Formula; Symmetry; experiment; Theory; Calculated E_gap [eV]
ZnBeTe₂; P-4m2; -; HSE06; 2.5
Ruddlesden–Popper Sr3Ti2O7; I4/mmm; band gap 3.2 eV (layered perovskite); HSE06; 3.4
La₃Pt₄; R-3; band gap 0 eV (a metal, no gap); r2SCAN; 0.0
Co₂In₃; C2/m; -; r2SCAN; 0.0
Li₂GeTe₃; Cmc2₁; -; r2SCAN; 1.1
Rb2MgTe2; Ibam; -; HSE06; 3.0
Lu2O3; Ia-3; band gap 5.79 eV (optical spectra); r²SCANh; 5.0
K2Zn6O7; P42/mnm; -; r²SCANh; 2.3
LuAsO4; I41/amd; -; an optimally tuned hybrid with spin-orbit coupling; 7.3
KScSi₂O₆; C2/c; -; GW (G0W0 from r²SCAN); 8.5
SrZn₂As₂; P-3m1; -; r²SCAN+rVV10; 0.7
ScGaO₃; P6₃cm; -; HSE06; 5.0
Ag2HgGeSe2S2; C2; -; HSE06; 1.2
Y4Ti3O12; P-1; -; DD-RSH-CAM with spin-orbit coupling; 5.6
RbPbIO₆; P312; -; HSE06; 3.2
MgCdGe₂As₄; I-4; -; an optimally tuned hybrid with spin-orbit coupling; 1.1
Ba₃Zr₂S₇; I4/mmm; Ba3Zr2S7 (P42/mnm): band gap 1.28 eV (single crystal, 295 K, photoluminescence peak); HSE06; 1.3
ilmenite-type magnesium metastannate; -; MgSnO3 (phase not stated): optical gap 3.38 eV (film, direct allowed, spray-deposited from 1:1 Mg:Sn solution, annealed at 500 C, Tauc plot); DD-r²SCANH with spin-orbit coupling; 5.9
Ga3PSe3; Pmn21; -; HSE06; 1.7
Pb2SeS; R-3m; PbS0.5Se0.5 (alloy, Fm-3m): band gap 0.33 eV (300 K); HSE06; 0.8
GaGeO₃; P-31m; -; r2SCAN; 2.9
Hg₂SnS₄; I-42m; -; DD-RSH-CAM with spin-orbit coupling; 2.0
Bi₄O₄Se₃; Amm2; -; r2SCAN; 0.9
Ba5Nb4O15; P-3m1; optical gap 3.91 eV (at an unstated temperature, from the onset of diffuse reflectance, on a powder); DD-r²SCANH with spin-orbit coupling; 4.9